Calculated properties

Compound & Space group & Case & Method & Remark & Highest zone-center phonon [cm-1] & experiment \\
\hline
AlAgCo & P3m1 & - & DFT-r2SCAN & without LO-TO splitting & 334 & - \\
Ga2CoZr & Cmcm & - & PET-OMat-S (machine-learned potential) & without LO-TO splitting & 252 & - \\
Y4AsN2Se & P2/m & - & DFT-PBEsol & without LO-TO splitting & 385 & - \\
NiRaCl6 & R-3m & - & PET-MAD-S 1.6 (machine-learned potential) & without LO-TO splitting & 317 & - \\
TiGa2F8 & C2/m & - & PET-MAD-S 1.6 (machine-learned potential) & without LO-TO splitting & 615 & - \\
C5H4Br2OS2 & C2/c & under an applied pressure of 3 GPa & rVV10 & without LO-TO splitting & 3137 & - \\
HgPb4S5 & I4 & - & DFT-PBEsol & without LO-TO splitting & 223 & - \\
Au6PdV & C2/m & - & SevenNet-l3i5 (machine-learned potential) & without LO-TO splitting & 168 & - \\
KNaPo & P4/nmm & - & PET-MAD-S 1.6 (machine-learned potential) & without LO-TO splitting & 183 & - \\
yttrium arsenate & P21/c & - & DFT-PBEsol & without LO-TO splitting & 788 & YAsO4 (I41/amd): highest zone-centre phonon 896 cm⁻¹ (Raman) \\
MnFe3B4 & Pmm2 & - & DFT (LDA) & without LO-TO splitting & 756 & - \\
MoSiC2 & P-4m2 & under an applied pressure of 7.5 GPa & DFT-PBEsol & without LO-TO splitting & 746 & - \\
Zn4LaBa3 & P4/mmm & - & PET-OMat-S (machine-learned potential) & without LO-TO splitting & 101 & - \\
NbNiCo2 & P4/mmm & - & PET-OMat-S (machine-learned potential) & without LO-TO splitting & 247 & - \\
RhCo2Fe & I-4m2 & - & SevenNet-l3i5 (machine-learned potential) & without LO-TO splitting & 259 & - \\
WNb2HfC3 & R3m & - & PET-OMat-S (machine-learned potential) & without LO-TO splitting & 662 & - \\
Pt12Zn3Mn & Im-3m & - & MACE-MPA-0 (machine-learned potential) & without LO-TO splitting & 180 & - \\
ScCsH2P2O8 & P21/c & uniaxial strain ε = +4.5% along [100] & r2SCAN+D3(BJ) & without LO-TO splitting & 3633 & - \\
carbon disulfide & P42/mnm & under an applied pressure of 1 GPa & rVV10 & without LO-TO splitting & 1478 & CS2 (Cmce) at ambient pressure: highest zone-centre phonon 1530 cm⁻¹ (ATR infrared) \\
Cu2CsBr3 & Cmcm & - & DFT-PBEsol & without LO-TO splitting & 217 & - \\
Al2In2P3Sb & Cm & - & DFT-PBEsol & without LO-TO splitting & 423 & - \\
Bi2Zn3 & P-3m1 & - & DFT-PBEsol & without LO-TO splitting & 152 & - \\
gamma-titanium aluminide & - & uniaxial strain ε = +1.5% along [110] & MACE-MPA-0 (machine-learned potential) & without LO-TO splitting & 276 & - \\
beta-indium monoselenide & P63/mmc & uniaxial strain ε = -1% along [0001] & PET-MAD-S 1.6+D3(BJ) (machine-learned potential) & without LO-TO splitting & 233 & unstrained InSe (P63/mmc): highest zone-centre phonon 227 cm⁻¹ (micro-Raman at room temperature) \\